{"formula": "InGaSSe", "sg": "P63mc", "xc": "rev-vdW-DF2", "volume [Å³ per atom]": 25.7}
{"formula": "CdGa2S2Se2", "sg": "P1, #1", "xc": "PET-OMat-S (machine-learned potential)", "volume [Å³ per atom]": 25.4}
{"formula": "ordered Hf0.5Ti2.5C2", "sg": "P3m1, #156", "xc": "OFR2", "volume [Å³ per atom]": 12.7}
{"formula": "PdSn3", "sg": "Cmce, #64", "case": "under biaxial strain of +1% in the (100) plane", "xc": "PBEsol", "volume [Å³ per atom]": 22.6, "experiment": "unstrained PdSn3 (Cmce): volume = 22.60 Å³/atom (diffraction)"}
{"formula": "MnPt4Ni3", "sg": "I4/mmm", "xc": "r2SCAN", "remark": "doubtful", "volume [Å³ per atom]": 13.5}
{"formula": "Ca2ScAgS4", "sg": "P2/m, #10", "case": "+2.4% strain applied along the [100] axis", "xc": "PBEsol", "volume [Å³ per atom]": 20.5}
{"formula": "Mg4CoPd2Ag", "sg": "R-3m, #166", "xc": "PET-OMat-S (machine-learned potential)", "remark": "not the ground state", "volume [Å³ per atom]": 16.2}
{"formula": "A15 Mo3Sn", "sg": "Pm-3n", "xc": "PBEsol", "volume [Å³ per atom]": 16.2}
{"formula": "ordered Mg0.5Zn0.5O", "sg": "C2/m, #12", "case": "under biaxial strain of -3% in the (001) plane", "xc": "rigid-ion Morse (force field)", "volume [Å³ per atom]": 8.9}
{"formula": "C12H8AuN5O3", "sg": "C2, #5", "xc": "r2SCAN+D3(BJ)", "volume [Å³ per atom]": 11.3}
{"formula": "ordered In0.5Al0.5P0.5Sb0.5", "sg": "P2_1/m, #11", "case": "under biaxial strain of +1% in the (001) plane", "xc": "r2SCAN", "volume [Å³ per atom]": 23.3}
{"formula": "CoRu2Sb", "sg": "Fm-3m, #225", "xc": "r2SCAN+rVV10", "volume [Å³ per atom]": 14.3}
{"formula": "Sc2Ga3", "sg": "Immm", "case": "+0.5% biaxial strain in the (100) plane", "xc": "PBEsol", "volume [Å³ per atom]": 18.4}
{"formula": "LaPdAuSn2", "sg": "P4/nmm", "case": "-0.75% uniaxial strain along [110]", "xc": "PBEsol", "volume [Å³ per atom]": 22.8}
{"formula": "NiGeO2", "sg": "P4/nmm, #129", "xc": "r2SCAN+rVV10", "volume [Å³ per atom]": 12.3}
{"formula": "La2Ni3Pd4", "sg": "Fmmm, #69", "xc": "PBEsol", "volume [Å³ per atom]": 16.5}
{"formula": "CaAuGa6", "sg": "P4/mmm, #123", "xc": "r2SCAN", "volume [Å³ per atom]": 19.5}
{"formula": "ordered Mg0.25Hg0.75S0.625Se0.375", "sg": "P3m1, #156", "case": "under biaxial strain of +2.4% in the (11-20) plane", "xc": "MACE-MPA-0+D3(BJ) (machine-learned potential)", "volume [Å³ per atom]": 27.0}
{"formula": "InGaNAs", "sg": "Pm, #6", "xc": "LDA", "volume [Å³ per atom]": 18.4}
{"formula": "Mn3FePt4", "sg": "P4/mmm, #123", "xc": "PBEsol", "remark": "not the ground state", "volume [Å³ per atom]": 14.1}
{"formula": "CaCoGe", "sg": "P4/nmm", "case": "at 6 GPa", "xc": "HISS", "volume [Å³ per atom]": 17.3}
{"formula": "MgScAl6", "sg": "P4/mmm, #123", "case": "under biaxial strain of -0.5% in the (001) plane", "xc": "PET-OMAD-S (machine-learned potential)", "volume [Å³ per atom]": 17.1}
{"formula": "CsHfI3", "sg": "P6_3/mmc, #194", "xc": "LDA", "volume [Å³ per atom]": 35.5}
{"formula": "Na4GaCl5", "sg": "C2/m, #12", "xc": "r2SCAN", "volume [Å³ per atom]": 23.0}
{"formula": "Mn5Sn6", "sg": "Immm, #71", "xc": "r2SCAN", "remark": "not the ground state; doubtful: it relaxed to a cell whose proportions differ from the given one's by over 8%", "volume [Å³ per atom]": 21.3}
{"formula": "Ti4TaC5", "sg": "I4/m, #87", "case": "under 5 GPa", "xc": "LDA", "volume [Å³ per atom]": 9.7}
{"formula": "beta-acetonitrile (C2H3N)", "sg": "Cmc21", "case": "+3% uniaxial strain along [010]", "xc": "rVV10", "volume [Å³ per atom]": 9.7, "experiment": "unstrained C2H3N (Cmc21): volume = 10.74 Å³/atom (206 K, diffraction)"}
{"formula": "AuVS2", "sg": "R-3m, #166", "case": "under 15 GPa", "xc": "PET-MAD-S 1.6 (machine-learned potential)", "volume [Å³ per atom]": 15.3, "experiment": "AuVS2 (P63/mmc) at ambient pressure: volume = 16.49 Å³/atom (diffraction)"}
{"formula": "B5P2AsSb2", "sg": "R3m, #160", "xc": "PBEsol", "volume [Å³ per atom]": 14.5}
{"formula": "In2BAl2P5", "sg": "I-4m2, #119", "xc": "r2SCAN+SOC", "volume [Å³ per atom]": 20.5}
{"formula": "RbAsF4", "sg": "C2", "xc": "SevenNet-l3i5 (machine-learned potential)", "volume [Å³ per atom]": 20.3}
{"formula": "CaClI", "sg": "C2/m, #12", "xc": "r2SCAN+D3(BJ)", "volume [Å³ per atom]": 34.4}